Calculations on MoN₂Ti₂V in Imm2 (-1% uniaxial deformation along [001]) with r²SCAN yield a cell volume per atom of 12 Å3/atom. With rSCAN, we obtain for AlPdRhTa in I4/mmm a cell volume per atom of 15 Å3/atom. Calculations on GeSi3 in P3m1 (-1.2% biaxial strain in the (0001) plane) with mBEEF yield a cell volume per atom of 20 Å3/atom. With MACE-MPA-0 (machine-learned potential), we obtain for AlCMoTa in P6̄m2 a cell volume per atom of 14 Å3/atom. Calculations on CaIr2Ge2 in I4/mmm with HSE yield a cell volume per atom of 18 Å3/atom. Calculations on AuInO₄Ra₂ in P4/mmm (+0.75% biaxial strain parallel to (110)) with r²SCAN yield a cell volume per atom of 19 Å3/atom. When unstrained AlCOSc (R-3m) is measured, the volume is 11.55 Å³/atom (293 K, diffraction). With r²SCAN, we obtain for AlCOSc in P6₃mc (+1.6% uniaxial deformation along [11̄00]) a cell volume per atom of 12 Å3/atom. Calculations on TaMo3CN in Imm2 with r²SCAN yield a cell volume per atom of 12 Å3/atom. With WC, we obtain for Ag₂MgSn in P4/mmm a cell volume per atom of 19 Å3/atom. Calculations on Mo4STe7 in P3m1 (-1% uniaxial strain along [0001]) with DFT-LDA yield a cell volume per atom of 23 Å3/atom. Calculations on Si₂TaTi in Immm with GGA-PBEsol yield a cell volume per atom of 15 Å3/atom. Calculations on HgPbS₃SeSn₂ in Pm with DFT-LDA yield a cell volume per atom of 23 Å3/atom. With r2SCAN+D3(BJ)-ATM, we obtain for AsVZr in I4/mmm a cell volume per atom of 16 Å3/atom. With HISS, we obtain for Ir₃Zn in Pmmm a cell volume per atom of 14 Å3/atom. With PET-MAD-S 1.6 (machine-learned potential), we obtain for Al₄Ir₅Mo₂Ru in I4/mmm (-1.6% uniaxial deformation along [100]) a cell volume per atom of 14 Å3/atom. Calculations on Cl₆CsInK₂ in R3 with r2SCAN+rVV10+SOC yield a cell volume per atom of 34 Å3/atom. Calculations on In₂MgSe₄ in P4̄2m with GGA-PBEsol yield a cell volume per atom of 28 Å3/atom. In experiments on AgBaBi (P63/mmc), the volume is 32.17 Å³/atom (293 K, diffraction). Calculations on AgBaBi in P6̄m2 with GGA-PBEsol yield a cell volume per atom of 32 Å3/atom. With PET-MAD-S 1.6 (machine-learned potential), we obtain for I₆KLaNa₂ in R3 (+1% biaxial strain parallel to (0001)) a cell volume per atom of 43 Å3/atom. Experiment gives WS2 (R3m) at ambient pressure a volume of 17.74 Å³/atom (diffraction). Calculations on 3R-WS2 in R3m (at 0.5 GPa) with PET-OMat-S+D3(BJ) (machine-learned potential) yield a cell volume per atom of 17 Å3/atom. Calculations on In₂Ir in I4/mcm with GGA-PBEsol yield a cell volume per atom of 20 Å3/atom. With r2SCAN+rVV10, we obtain for Nb₂NiPt in I4/mmm a cell volume per atom of 15 Å3/atom. Calculations on Co₂GeRhY₂ in C2/m with r²SCAN yield a cell volume per atom of 16 Å3/atom. With r2SCAN+rVV10, we obtain for HfSn2GeO8 in Pmmm a cell volume per atom of 12 Å3/atom.